When a (110)-oriented Zn3CuHf4 surface in P4/mmm (9.1 Å slab) is calculated with r2SCAN+D3(BJ), the calculated band gap is 0.00 eV.
When Gd2BaO4 in Fd-3m is calculated with TASK, the largest spin moment on one atom is 6.741 μB.
When MoEuO4Cl in C2/m is calculated with TASK, the largest spin moment on one atom is 5.936 μB.
We ran r2SCAN+SOC on a (110)-oriented W3Nb2Ta surface in P4/mmm (4.5 Å slab) and found that its surface energy is 2.98 J/m2.
We ran GGA-PBEsol on Cr2Ta2C3 in C2/m and found that its lattice constant a is 10.29 Å, its lattice constant b is 3.001 Å, its lattice constant c is 5.117 Å, its density is 11.18 g/cm³, its mean distance to the nearest neighbour is 2.011 Å and its β of the conventional cell is 109.2 °.
We ran HSEsol on a neutral As-on-Ga antisite defect (As_Ga) (site 4 of 4) in Ga8P7As in Fmm2 (periodic cell with 32 atoms) and found that its calculated widest gap near the Fermi level is 0.583 eV and its calculated gap between filled and empty levels is 0.583 eV.
When PtCaSi in P2_13 is calculated with r²SCAN, the lattice constant a is 6.344 Å. In the lab, it shows a = 6.32 Å.
When Ga substituting for B in TiB in Pnma (25% Ga) is calculated with r2SCAN-L, the density of states within about 0.4 eV of the Fermi level is 0.582 states/eV per atom.
We ran rVV10 on a 2D slab of PtTeSe4 in P-1 (1-layer) and found that its formation energy is 0.00 eV/atom.
We ran vdW-DF3-opt2 on the (010) surface of Pd2Ni3GeSi3 in Amm2 (21.5 Å film) and found that its density of states within about 0.2 eV of the Fermi level is 0.434 states/eV per atom.
When a neutral Pt vacancy (V_Pt) (site 2 of 2) in Ni12Pt2Si7 in P-6 (42-atom supercell, elemental reference states) is calculated with GGA-PBEsol, the formation energy is 1.27 eV.
When Y2S2Se in Immm is calculated with GGA-PBEsol, the calculated smallest direct gap is 2.106 eV.
We ran MACE-MPA-0 (machine-learned potential) on Zn2Ca2SrSi2 in R-3m and found that its formation energy is -0.39 eV/atom.
We ran MACE-MPA-0 (machine-learned potential) on RuCs4O4 in I4/m (remark: not the ground state) and found that its volume is 25.3 Å³/atom.
We ran r2SCAN+D3(BJ) on Ge replacing Ga (Ge_Ga) in GaInSSe in C2/m (1 in every 6 substituted) and found that its substitution energy is 1.55 eV.
When Sb substituting for V (site 1 of 2) in TaWV2S8 in Pmm2 (1 in 4) is calculated with r2SCAN+rVV10, the density of states within about 0.4 eV of the Fermi level is 0.300 states/eV per atom, the spin polarisation near the Fermi level is -15.39 % and the largest spin moment on one atom is 1.425 μB.
When a neutral Te vacancy (V_Te) (next to 2 Hg and 2 Zn) in ZnHg2CdTe4 in P-4m2 (periodic cell with 32 atoms) is calculated with r²SCAN, the mean outward shift of the defect site's first shell of neighbours is -0.184 Å and the largest shift of a host atom is 0.941 Å.
We ran HSE12s on the (010) surface of SrTiO3 in P21/m (5.8 Å film) and found that its calculated smallest direct gap is 5.210 eV. When bulk SrTiO3 (cubic perovskite, Pm-3m) is measured, the smallest direct gap is 3.77 eV (single crystal, 300 K, spectroscopic ellipsometry).
We ran HSE on the (100) surface of HfPt7 in I4/mmm (3.9 Å film) and found that its work function is 5.24 eV.
When W2Nb2TaSi10 in Fmmm is calculated with r²SCAN, the lattice constant a is 4.597 Å, the lattice constant b is 8.014 Å, the lattice constant c is 22.96 Å, the density is 7.972 g/cm³, the mean distance to the nearest neighbour is 2.641 Å and the shortest distance between two atoms is 2.623 Å.
We ran OFR2 on Cl replacing O (Cl_O) in Ti6O in C2/m (1 in every 4 substituted) and found that its density of states within about 0.4 eV of the Fermi level is 0.902 states/eV per atom.
We ran optPBE-vdW on Pb replacing In (Pb_In) (site 4 of 8) in In4TeSe2S in Pm (1 in every 16 substituted) (remark: doubtful: the moment doesn't fit the electron count, so bands are partly filled on this k-mesh) and found that its calculated gap between filled and empty levels is 0.000 eV.
When a neutral Mg-on-Cd antisite defect (Mg_Cd) (site 1 of 2) in CdMgS2 in P3m1 (periodic cell with 32 atoms) is calculated with HSE, the mean outward shift of the defect site's first shell of neighbours is -0.079 Å and the largest shift of a host atom is 0.097 Å.
We ran GGA-PBEsol on Ag3I2ClBr6 in C2/m and found that its bulk modulus is 22 GPa.